DFT results

orthorhombic CoSbTe in Pmn21 was studied in MACE-MPA-0 (machine-learned potential), where its average volume per atom equals 21.2 A^3/atom.

Within mBJ, rhombohedral CdZn4S2Se3 in R3m is found to have an orientationally averaged effective hole mass (harmonic average) of 0.484 mₑ.

orthorhombic FeCo10Ni in Pmm2 (at 10 GPa) was studied in HSEsol, where its magnetic moment per atom equals 1.81 μ_B/atom.

cubic AuIF6 in Fm-3m was studied in hybrid DFT (HSE06), where its calculated lowest direct bandgap equals 2.726 eV and its orientationally averaged effective hole mass (harmonic average) equals 0.474 mₑ.

Within hybrid DFT (HSE06), hexagonal La2O3 (remark: doubtful) is found to have an orientationally averaged effective hole mass (harmonic average) of 1.895 mₑ.

Hf4C3O in R-3m (on the lattice of Ti4C3O) was studied in vdW-DF-C09, where its D(E) averaged from about 0.2 eV below to about 0.2 eV above E_F equals 0.241 states/eV per atom.

Within MN12-SX, monoclinic InAl3P2SbAs in Cm (-1% biaxial strain in the (100) plane) is found to have a calculated lowest direct bandgap of 1.464 eV.

Within DFT (PBEsol), tetragonal Ni12MgSi3 in P4/mmm is found to have an enthalpy of formation of -0.40 eV/atom.

tetragonal Au7Pt in I4/mmm was studied in hybrid DFT (HSE06), where its enthalpy of formation equals 0.00 eV/atom.

Within DFT (r2SCAN), orthorhombic Hf3MoCo2Ge3 in Amm2 is found to have a Debye temperature from elastic constants of 382.8 K.

KNaSe in P4/nmm was studied in MS2 (remark: doubtful: it includes the strain energy of another functional's geometry), where its enthalpy of formation equals -1.18 eV/atom.

Within MACE-MPA-0 (machine-learned potential), monoclinic Ag2Sb2MnSe6 in C2/m is found to have an enthalpy of formation of -0.25 eV/atom.

A two-dimensional (2D) nanosheet of GaB3N2P2 (+2% uniaxial strain in its plane, at right angles to a shortest lattice vector) was studied in vdW-DF3-opt2 (remark: doubtful), where its conduction band minimum below the vacuum level equals 3.71 eV.

Within DFT (PBEsol), Mn2V3Pt2Ni3 in P4/mmm is found to have an isotropic aggregate V_S of 2.918 km/s and a Debye temperature from elastic constants of 417.9 K.

perovskite BiInO3 in Pna21 was studied in DFT (r2SCAN), where its a equals 5.979 Å, its b equals 5.637 Å, its lattice parameter c equals 8.414 Å, its crystal density equals 8.708 g/cm3, its mean NN distance equals 2.164 Å and its distance from oxygen to the closest atom in its first coordination shell equals 2.142 Å. When it is measured, a = 5.955, b = 5.602, c = 8.386 Å (diffraction, on the paper's own axes).

Within hybrid DFT (HSE06), monoclinic RbZn2I5 in C2 is found to have a m_e* of 0.36 mₑ.

cubic TaCo2Al in Fm-3m (+0.5% biaxial strain in the (001) plane) was studied in PBEsol+DMFT, where its maximum dynamically screened moment of a d shell in the paramagnetic state equals 0.489 μB, its max. instantaneous d moment equals 1.455 μB and its mass enhancement m*/m equals 1.869.

orthorhombic MgV2O5 in Cmcm (+2.4% uniaxial strain along [001], other dimensions held) was studied in DFT (PBEsol), where its magnetic moment per atom equals 0.25 μ_B/atom.

Within r2SCAN+D3(BJ), orthorhombic SbNO2F6 in Cmmm (remark: doubtful) is found to have a m_e* of 7.16 mₑ.

Within DFT (PBEsol), rhombohedral Ba2Rh2Zn in R-3m (+1.6% biaxial strain in the (10-10) plane, other dimensions held) is found to have a distance from rhodium to the closest atom in its first coordination shell of 2.584 Å.

Within MACE-MPA-0 (machine-learned potential), Heusler TiFe2Ga (+0.75% biaxial strain in the (001) plane) is found to have an average volume per atom of 12.6 A^3/atom. Experimentally, unstrained TiFe2Ga (Fm-3m) has a volume of 12.54 Å³/atom (diffraction).

tetragonal Nb7Sn in I4/mmm was studied in DFT (PBEsol), where its B_0 equals 174 GPa.

rhombohedral Al2B3N3P2 in R3m was studied in DFT-LDA (remark: doubtful: it includes the strain energy of another functional's geometry), where its enthalpy of formation equals -0.73 eV/atom.

trigonal Sn2Hg2SeTe3 in P3m1 was studied in MVS, where its calculated lowest direct bandgap equals 0.691 eV.

orthorhombic Y3Si7 in Cmmm was studied in BEEF-vdW, where its D(E) averaged from about 0.2 eV below to about 0.2 eV above E_F equals 0.325 states/eV per atom.

PdTe2 in P-3m1 was studied in DFT (PBEsol), where its D(E) averaged from about 0.2 eV below to about 0.2 eV above E_F equals 0.496 states/eV per atom and its Fermi-surface average of v_F equals 6.366 10⁵ m/s.

Within DFT (r2SCAN), NaFeP in P4/nmm (at 3 GPa) is found to have an a of 3.739 Å, a lattice parameter c of 6.437 Å, a crystal density of 4.052 g/cm3, a mean NN distance of 2.423 Å, a distance from sodium to the closest atom in its first coordination shell of 2.887 Å and a distance from Na to its farthest first-shell neighbor of 3.739 Å.

Within MS1, TiV2Ta3Ge3 in Amm2 is found to have a D(E) averaged from about 0.2 eV below to about 0.2 eV above E_F of 0.558 states/eV per atom, a spin polarisation in the vicinity of the Fermi level of 42.19 % and a largest local magnetic moment (spin contribution) of 1.289 μB.

Within hybrid DFT (HSE06), Ba2Ag2ZrSe4S in Cm is found to have an average volume per atom of 26.5 A^3/atom.

orthorhombic Cu2Se in Cmcm was studied in DFT (PBEsol), where its calculated E_g equals 0.00 eV. When Cu2Se (phase not stated) is measured, the band gap is 1.4 eV (300 K, indirect).

Mo2WRu4Co in C2/m was studied in DFT (PBEsol), where its average volume per atom equals 13.7 A^3/atom.

Within PET-OMat-S (machine-learned potential), tetragonal Sr3Al in P4/mmm is found to have a modulus of rigidity (Hill average) of 10.21 GPa, a VRH Young's modulus of 25.38 GPa, a C11 of 30.64 GPa, a C12 of 10.31 GPa, a C13 of 11.53 GPa and a C33 of 21.79 GPa.